First-principles data

tetragonal Cu4Ti [I4/m, no. 87], biaxial ε∥ = +3%, (001) plane; r²SCAN; volume 12.5 Å³ per atom
tetragonal Mg4Rb2Cs2Sb3As [I4mm, no. 107]; PET-OMAD-S (machine-learned potential); formation enthalpy -0.61 eV atom⁻¹
orthorhombic Ni3Pd2GeSi3 [Amm2, no. 38], applied [010]–[100] shear of +1.2%; GGA-PBEsol; strain energy per atom 0.358 meV/atom; τ_shear 0.721 GPa
orthorhombic ZnPb2CdO4 [Imm2, no. 44], 7.5 GPa; r²SCAN; volume 15.2 Å³ per atom
trigonal ScHgCsF6 [P312, no. 149]; SCAN; calculated band-gap energy 4.05 eV
trigonal RaAs2O6 [P-31m, no. 162]; r²SCAN; calculated band-gap energy 3.95 eV
rhombohedral Lu2SiSe [R-3m, no. 166]; AM05; DOS within ~0.2 eV of EF 0.251 states/eV per atom; mean Fermi velocity ⟨vF⟩ 5.146 10⁵ m/s
In5BSb6 [C222]; HSE; calculated minimum direct band gap 0.269 eV
monoclinic TiSeTe [P21/m, no. 11]; optB88-vdW; calculated band-gap energy 0.00 eV
rhombohedral Y4Ba3O9 [R3, no. 146], biaxial ε∥ = -2.4%, (0001) plane; PET-MAD-S 1.6 (machine-learned potential) (remark: doubtful); strain energy per atom 14.46 meV/atom; mean in-plane stress σ∥ (positive = tensile) -5.820 GPa
tetragonal Al5Mn2Sc [I4/mmm, no. 139], biaxial ε∥ = +1.6%, (001) plane; PET-OMat-S (machine-learned potential); strain energy per atom 4.904 meV/atom; mean in-plane stress σ∥ (positive = tensile) 3.007 GPa
orthorhombic AsNO [I212121, no. 24]; r²SCAN+D3(BJ); electron band mass 0.50 m0
NaIn2Br3 [C2/c], C2 order with 56% unlike pairs; r²SCAN; electron band mass 0.41 m0
orthorhombic Ir4Zr3Ge4 [Immm, no. 71]; SOGGA (remark: doubtful: it includes the strain energy of another functional's geometry); formation enthalpy -0.79 eV atom⁻¹
rhombohedral GeBi2Se2Te2 [R-3m, no. 166]; GGA-PBEsol; volume 27.5 Å³ per atom
triclinic RhPd3La4 [P-1, no. 2], biaxial ε∥ = -2%, (001) plane; r²SCAN; DOS within ~0.4 eV of EF 0.692 states/eV per atom; strain energy per atom 5.067 meV/atom; mean in-plane stress σ∥ (positive = tensile) -1.702 GPa
orthorhombic Sc5AsTe4 [Immm, no. 71]; SCAN+rVV10; formation enthalpy -1.30 eV atom⁻¹
cubic Co2NbSb [Fm-3m, no. 225]; GGA-PBEsol; magnetic moment 0.14 μB/atom
orthorhombic Al8RhTa2Ti [Pmm2, no. 25]; PET-OMat-S (machine-learned potential); formation enthalpy -0.38 eV atom⁻¹
orthorhombic Ga2InSc3N6 [Amm2, no. 38]; GGA-PBEsol; hole conductivity effective mass (directional harmonic mean) 0.597 m0
tetragonal AuCuK2C4 [P4/mmm, no. 123]; DFT-LDA; volume 20.9 Å³ per atom
KLaZr2O6 [Amm2]; MACE-MPA-0 (machine-learned potential) (remark: without LO-TO splitting); ω_max(Γ) 753 cm-1
L12 Cu3Pt; r²SCAN; a-axis lattice constant 3.685 Å; D_calc 12.80 g/cm3; mean NN distance 2.605 Å; shortest bond length from Pt to its first coordination sphere 2.605 Å; distance from platinum to the furthest atom in its first coordination sphere 2.605 Å [experimental value: a = 3.717 Å (cubic)]
tetragonal OsCaBa2O6 [I4/m, no. 87]; r²SCAN (remark: not the ground state); formation enthalpy -2.53 eV atom⁻¹
orthorhombic ReWMoTaSe8 [Pmm2, no. 25]; SCAN; calculated band-gap energy 0.00 eV
rhombohedral InCd2SbO6 [R3, no. 146], +2.25% uniaxial deformation along [0001]; GGA-PBEsol; electron band mass 0.15 m0
orthorhombic rubidium(I) oxide [Pnma, no. 62]; HSE; calculated minimum direct band gap 3.284 eV
monoclinic Ga3Ni2Y2 [C2/m, no. 12], applied [010]–[001] shear of +1.5%; vdW-DF-C09; DOS within ~0.2 eV of EF 0.713 states/eV per atom
orthorhombic ferrous selenate [Cmcm, no. 63]; GGA-PBEsol (remark: not the ground state); calculated band-gap energy 0.00 eV
epsilon-tellurium(IV) iodide, biaxial ε∥ = +2.4%, (001) plane; SevenNet-0+D3(BJ) (machine-learned potential); volume 41.7 Å³ per atom
hexagonal xenon [P63/mmc, no. 194], 8 GPa; r²SCAN+D3(BJ); calculated minimum direct band gap 7.418 eV [experimental value: Xe (solid, Fm-3m) at ambient pressure: band gap 9.28 eV (exciton absorption spectrum)]
alpha-germanium(II) sulfide, applied [100]–[010] shear of +1.8%; PBEsol0; calculated minimum direct band gap 2.397 eV [experimental value: unstrained GeS (Pnma): smallest direct gap 1.6 eV (single crystal, room-temperature absorption)]